Calculations on the Ta-Co-Cu-Al compound TaCoCuAl (space group F-43m) with DFT (r2SCAN) yield a mean atomic volume of 13.2 Å³ per atom.
Calculations on the Ca-Cu-In compound CaCuIn (space group P-62m) with PET-OMat-S (machine-learned potential) yield a mean atomic volume of 22.5 Å³ per atom.
With SevenNet-l3i5+D3(BJ) (machine-learned potential), we obtain for MgCd2ZnS4 (magnesium cadmium zinc sulfide) (space group R3m) a mean atomic volume of 23.0 Å³ per atom.
With DFT (PBEsol), we obtain for CsCN4O2 (space group P-1) a mean atomic volume of 15.4 Å³ per atom. Measurements on it find a volume of 15.01 Å³/atom (153 K, diffraction).
Calculations on Au2CuPbTe4 (space group Fmm2) with SevenNet-0 (machine-learned potential) yield a mean atomic volume of 32.7 Å³ per atom.
With r2SCAN+SOC, we obtain for BaPdZnAl (space group R3m) a mean atomic volume of 24.9 Å³ per atom.
Calculations on the Sc-Ga compound Sc3Ga (space group P6_3/mmc) with r2SCAN+SOC yield a mean atomic volume of 21.0 Å³ per atom.
With rev-vdW-DF2, we obtain for MnPtSe2S2 (space group P2/m) (remark: not the ground state) a mean atomic volume of 19.3 Å³ per atom.
With PET-OMat-S+D3(BJ) (machine-learned potential), we obtain for In2Al2PAs3 (space group P-4m2) a mean atomic volume of 24.8 Å³ per atom.
With PET-MAD-S 1.6 (machine-learned potential), we obtain for ThSb (thorium antimonide) (space group Pm-3m) a mean atomic volume of 29.1 Å³ per atom. Experiment gives ThSb (Fm-3m) a volume of 31.52 Å³/atom (diffraction).
Calculations on ScNb2B4 (scandium niobium boride) (space group Immm) with DFT (r2SCAN) yield a mean atomic volume of 10.7 Å³ per atom.
With DFT (r2SCAN), we obtain for the Nb-Pd-Ga compound NbPdGa (space group I4mm) a mean atomic volume of 15.5 Å³ per atom.